First-principles data

BiInSb2S6 (Imm2, no. 44) by HSE06 => calculated Eg 0.00 eV
intermetallic CoAl5 (Pmmm, no. 47) by PBEsol (remark: without LO-TO splitting) => top zone-centre optical mode 421 1/cm
CdI2-type SiS2 (P-3m1, no. 164), +1% uniaxial strain along [11-20] by PET-OMAD-S+D3(BJ) (machine-learned potential) => κl,avg (300 K) 29.63 W m-1 K-1, lattice thermal conductivity perpendicular to the c axis at room temperature 42.19 W m-1 K-1, lattice thermal conductivity parallel to c (300 K) 4.517 W m-1 K-1, mean phonon thermal conductivity κph at room temperature, excluding phonon-isotope scattering 30.16 W m-1 K-1
W2IrRh (P4/mmm) by HSEsol => density of states N(E) averaged over approximately EF ± 0.2 eV 0.316 states/eV per atom, Fermi-surface average of vF 9.768 10⁵ m/s, Voigt–Reuss–Hill shear modulus 212.4 GPa, Hill-averaged Young's modulus 535.0 GPa, elastic stiffness coefficient c11 780.3 GPa, elastic stiffness coefficient c12 94.65 GPa
InGeI2Br (Cm, no. 8) by r2SCAN => average volume per atom 36.8 A^3/atom
magnesium zinc cobalt oxide (Mg2ZnCo2O5) (Imm2, no. 44) by PBEsol+U => total magnetic moment per atom 0.60 Bohr magnetons per atom
intermetallic TiRu2IrAl2 (Cmmm, no. 65) by BEEF-vdW => density of states N(E) averaged over approximately EF ± 0.2 eV 0.368 states/eV per atom
As2S2Se (Pnnm, no. 58) by PBEsol => Voigt–Reuss–Hill shear modulus 31.60 GPa, Hill-averaged Young's modulus 69.70 GPa, frequency of the highest optical mode at Γ in the computed cell 269.7 1/cm, ν_VRH 0.103, polycrystalline P-wave velocity 4.008 km s⁻¹, transverse elastic wave velocity in the polycrystal 2.666 km s⁻¹
silver aluminum tin sulfide (AgAlSnS4) (I-4, no. 82) by TASK => electron effective mass m* 0.40 m_0
Zn5Se3Te2 (R3m, no. 160) by PET-OMAD-S (machine-learned potential) => Voigt–Reuss–Hill shear modulus 24.28 GPa, Hill-averaged Young's modulus 63.64 GPa, elastic stiffness coefficient c11 94.66 GPa, elastic stiffness coefficient c12 38.82 GPa, elastic stiffness coefficient c13 33.93 GPa, elastic stiffness coefficient c33 100.8 GPa
SiSn (I212121, no. 24) by r2SCAN => incompressibility 64 GPa
BaYF5 (P4/mmm), -2.25% biaxial strain in the (001) plane, other dimensions held by r2SCAN => calculated Eg 7.43 eV
K3TaSe3S (Cm, no. 8) by PBEsol (remark: without LO-TO splitting) => top zone-centre optical mode 427 1/cm
beta-Sn (I41/amd), +1.5% uniaxial strain along [110] by r2SCAN => room-temperature resistivity 11.2 μΩ-cm [measured: unstrained Sn (body-centred tetragonal, I41/amd): resistivity = 11.5 μΩ cm (298 K)]
Sr2SbI (R-3m) by r2SCAN => elastic stiffness coefficient c13 14.62 GPa, elastic stiffness coefficient c33 33.51 GPa, elastic stiffness coefficient c44 14.27 GPa, ν_VRH 0.248, polycrystalline P-wave velocity 3.157 km s⁻¹, transverse elastic wave velocity in the polycrystal 1.828 km s⁻¹
barium titanium oxide (BaTiO3) (Amm2, no. 38), +2.25% shear strain between [001] and [010] by PET-OMat-S (machine-learned potential) => strain energy 0.280 meV atom⁻¹, tangential stress 0.281 GPa
indium gallium antimonide (InGaSb2) (P-4m2, no. 115), 3 + 3 superlattice by PBEsol => average volume per atom 31.6 A^3/atom
yttrium germanide (YGe3) (Cmcm, no. 63), +1% uniaxial strain along [010] by PBEsol => lowest zone-centre optic mode frequency (negative when imaginary) 60.49 1/cm
titanium vanadium oxide (TiV3O6) (R3, no. 146) by r2SCAN => largest single-site spin moment (m_max) 1.887 Bohr magnetons
Hg4SSe3 (Cm, no. 8), on the lattice of Cd4SSe3 by PBEsol => calculated Eg 0.00 eV
SrLaZnNbO6 (P1, no. 1), on the lattice of BaLaZnNbO6 by r2SCAN => lowest zone-centre optic mode frequency (negative when imaginary) 26.84 1/cm
VRh (P2/m), +1% biaxial strain in the (001) plane by PET-OMat-S (machine-learned potential) => lowest zone-centre optic mode frequency (negative when imaginary) 109.4 1/cm
Sn2Pt2S6TeSe (Cm, no. 8) by HSE06+D3(BJ) => average volume per atom 21.0 A^3/atom
tetragonal GeP by SCAN => average volume per atom 17.8 A^3/atom [measured: GeP (C2/m): volume = 20.75 Å³/atom (90 K, diffraction)]
intermetallic NbCoGa2 (P4/mmm, no. 123), -2% uniaxial strain along [100] by r2SCAN => c 6.730 Å, crystal density 8.725 g/cm^3, mean nearest-neighbour distance 2.554 Å, d_min(Nb–first shell) 2.829 Å, longest Nb bond length in the first coordination shell 2.905 Å, mean transverse normal strain 0.651 %
Ba2SrTl3S3Cl3 (Cm, no. 8) by LDA => hole conductivity effective mass (directional harmonic mean) 0.752 m_0, mixing energy relative to SrTlSCl and BaTlSCl in the R3m structure -1.182 meV atom⁻¹
strontium thallium arsenide (Sr3Tl2As4) (C2/m, no. 12) by PBEsol => average volume per atom 28.0 A^3/atom
InBNP (P3m1, no. 156) by LAK => electron effective mass m* 0.19 m_0
intermetallic Rh3ZnGa2 (P4/mmm, no. 123) by SCAN => density of states N(E) averaged over approximately EF ± 0.2 eV 0.207 states/eV per atom
intermetallic Ag4Al (Cmmm, no. 65) by PBEsol => average volume per atom 17.8 A^3/atom
Sn2Y2Cu2As3P (Cm, no. 8) by HSE06 => average volume per atom 22.9 A^3/atom
intermetallic Pt4Cu (I4/m, no. 87) by HISS => calculated Eg 0.00 eV